DFT results

trigonal AlHf$_7$N$_8$ in P3m1, no. 156, compare: mixture
functional: PBEsol
V$_{PBEsol}$: 11.39 Å^3/atom
E$_f$ (PBEsol): -1.740 eV atom⁻¹

rhombohedral ZnAlSbTe in R3m, no. 160, compare: mixture
functional: PBEsol
V$_{PBEsol}$: 28.58 Å^3/atom
E$_f$ (PBEsol): -0.254 eV atom⁻¹

triclinic BaGa3AlThN6 in P1, triclinic, compare: mixture
functional: PBEsol
V$_{PBEsol}$: 13.90 Å^3/atom
E$_f$ (PBEsol): -0.873 eV atom⁻¹

monoclinic K$_7$GeO$_4$(PO$_4$) in P2$_1$, no. 4, compare: mixture
functional: PBEsol
V$_{PBEsol}$: 17.68 Å^3/atom
E$_f$ (PBEsol): -1.937 eV atom⁻¹

Zr5TiN6 in P-3m1, compare: mixture
functional: PBEsol
V$_{PBEsol}$: 11.38 Å^3/atom
E$_f$ (PBEsol): -1.906 eV atom⁻¹

monoclinic Ga$_2$Ge$_3$O$_9$ in Cm, no. 8, compare: mixture
functional: PBEsol
V$_{PBEsol}$: 10.67 Å^3/atom
E$_f$ (PBEsol): -1.780 eV atom⁻¹

rock-salt ZrN in Fm-3m, compare: structure
functional: PBEsol
V$_{PBEsol}$: 11.79 Å^3/atom
E$_f$ (PBEsol): -1.933 eV atom⁻¹
experiment: volume = 11.99 Å³/atom (diffraction), formation enthalpy = -87 kcal/mol (298 K)

tetragonal gallium bismuthide in P4/nmm, no. 129, compare: elements
functional: PBEsol
V$_{PBEsol}$: 26.41 Å^3/atom
E$_f$ (PBEsol): 0.049 eV atom⁻¹

rhombohedral CuZnS$_2$ in R3m, no. 160, compare: mixture
functional: PBEsol
V$_{PBEsol}$: 17.96 Å^3/atom
E$_f$ (PBEsol): -0.486 eV atom⁻¹

orthorhombic LiSi$_7$B$_6$ in Cmce, no. 64, compare: mixture
functional: PBEsol
V$_{PBEsol}$: 13.65 Å^3/atom
E$_f$ (PBEsol): -0.069 eV atom⁻¹

hexagonal ZrBe$_2$ in P6/mmm, no. 191, compare: mixture
functional: PBEsol
V$_{PBEsol}$: 13.33 Å^3/atom
E$_f$ (PBEsol): -0.158 eV atom⁻¹

rhombohedral ordered K$_{0.5}$Li$_{0.5}$LuO$_2$ in R3m, no. 160, compare: mixture
functional: PBEsol
V$_{PBEsol}$: 13.71 Å^3/atom
E$_f$ (PBEsol): -2.864 eV atom⁻¹

monoclinic Ba$_8$Fe$_7$GaSi$_4$O$_{28}$ in P2, no. 3, compare: mixture
functional: PBEsol
V$_{PBEsol}$: 15.40 Å^3/atom
E$_f$ (PBEsol): -2.359 eV atom⁻¹
highest PBEsol on-site magnetic moment: 3.26 μ_B

triclinic niobium oxide arsenate in P-1, no. 2, compare: structure
functional: PBEsol
V$_{PBEsol}$: 10.58 Å^3/atom
E$_f$ (PBEsol): -1.917 eV atom⁻¹

cubic Mg$_2$PtAg in Fm-3m, no. 225, compare: mixture
functional: PBEsol
V$_{PBEsol}$: 16.38 Å^3/atom
E$_f$ (PBEsol): -0.550 eV atom⁻¹